Computed values

With DFT-HSE06, we obtain for zinc selenite (ZnSeO₃) [Pbca] a lattice parameter a of 6.253 Å, a b-axis length of 11.960 Å and a lattice parameter c of 7.388 Å. As measured, it has a = 6.225, b = 11.976, c = 7.188 Å (diffraction, on the paper's own axes).